Simulation summary

Task: estimate the r2SCAN+rVV10 result for CsTbMo2O8 (Pccm).
Answer: theoretical density 5.37 g/cm³ and E_hull (compound itself excluded from the hull) -55 meV per atom

Task: estimate the DFT-r2SCAN result for SrGdO₂F (Pnma).
Answer: B_0 92 GPa

Task: estimate the DFT-r2SCAN result for Ta₂FeCo₃Al₂ (Pn3̄m).
Answer: theoretical density 10.38 g/cm³, E_hull (compound itself excluded from the hull) 20 meV per atom, atomisation energy per atom 5.67 eV per atom and total density of states (TDOS) at E_F 0.22 per eV per atom

Task: estimate the DFT-r2SCAN result for lead(IV) oxide (P1̄).
Answer: volume per atom 14.5 A^3/atom
Experiment gives PbO2 (P42/mnm) a volume of 13.87 Å³/atom (diffraction).

Task: estimate the r2SCAN+rVV10 result for Na₅WSbSe₈ (Fdd2).
Answer: formation energy from the elements -0.81 eV per atom

Q: What does r2SCAN+rVV10 give for La₃RhTe₂ (I4/mmm)?
A: The theoretical density is 6.73 g/cm³, the atomisation energy per atom is 5.35 eV per atom and the total density of states (TDOS) at E_F is 0.68 per eV per atom.

Task: estimate the DFT-PBEsol result for Ni₃B₄(101) surface (Immm) (without spin polarization).
Answer: surface energy σ 1.37 J/m^2

Task: estimate the G0W0 from r2SCAN result for RbMgAs (P4/nmm) (start: r²SCAN).
Answer: min. E_g^dir (G0W0, r2SCAN start) 2.78 eV and energy of the minimum direct gap above E_g in r²SCAN-based G₀W₀ 0.10 eV

Q: What does DFT-r2SCAN give for silver(I) carbonate (P2₁/m)?
A: The theoretical density is 6.10 g/cm³, the E_hull (compound itself excluded from the hull) is -83 meV per atom and the atomisation energy per atom is 4.50 eV per atom.
In the lab, it shows a density of 6.1 g/cm³.

Task: estimate the DFT-r2SCAN result for BaPt₆₃ (Fm3̄m) (remark: the magnetic order is undecided).
Answer: magnetic moment 0.23 Bohr magnetons per atom

Task: estimate the r2SCANh result for Li2BaSrSb2 (P-3m1).
Answer: magnetic moment 0.00 Bohr magnetons per atom

Task: estimate the r2SCAN+rVV10 result for Pd₄Pt₂Au₃Bi(118) surface (I4/mmm).
Answer: surface energy σ 1.52 J/m^2

Task: estimate the DFT-r2SCAN result for Pd₃Bi₄(111̄) surface (C2/m).
Answer: surface energy σ 0.58 J/m^2

Task: estimate the DFT-r2SCAN result for FeCoSi₂(201̄) surface (P2₁).
Answer: surface energy σ 2.37 J/m^2

Q: What does DFT-HSE06 give for LiZn2BS4 (Pna21)?
A: The formation energy from the elements is -0.90 eV per atom.

Task: estimate the the study of doping limits (r2SCAN+rVV10, against HSE06's band edges) result for SrCa3Se4 (Cmmm).
Answer: E_pin(p-type) − E_VBM -0.57 eV, depth of the n-type pinning level below the bottom of the conduction band -1.22 eV and max(n-type doping limit below CBM, p-type doping limit above VBM) -0.57 eV

Task: estimate the DFT-r2SCAN result for Sc₁₃Ru₇IrPt₆Si(101̄) surface (P1).
Answer: surface energy σ 2.04 J/m^2

Task: estimate the r2SCAN+rVV10 result for KBa₇Bi₃Te₃ (R3).
Answer: B_0 27 GPa

Q: What does DFT-HSE06 give for Ge₃F₈ (P2₁/c)?
A: The computed E_g is 5.85 eV.

Task: estimate the r2SCAN+rVV10 result for Zr₂O₂SeS (P4/nmm).
Answer: formation energy from the elements -2.75 eV per atom

Q: What does r2SCAN+rVV10 give for MnP-type PtGe (Pnma)?
A: The G-modulus is 66 GPa and the Young's modulus is 175 GPa.

Task: estimate the DFT-r2SCAN result for Ga₁₁ZrO₁₈ (Cm).
Answer: B_0 163 GPa

Task: estimate the a calculation of effective masses (r2SCAN on HSE06's structure, without spin-orbit coupling) result for Be₂Si₃CN₄ (Cmc2₁).
Answer: DOS effective mass of electrons m_de 0.92 m0, hole density-of-states effective mass 1.48 m0, ⟨m_h*⟩ 0.68 m0, closest approach in energy of the next band to the lowest conduction band in the vicinity of the CBM 1.01 eV, effective electron mass m_n* in the direction of lowest mass 0.35 m0 and effective electron mass m_n* in the direction of largest mass 1.24 m0

Task: estimate the DFT-r2SCAN result for CaY₄Bi₄Te (I4/mmm).
Answer: magnetic moment 0.00 Bohr magnetons per atom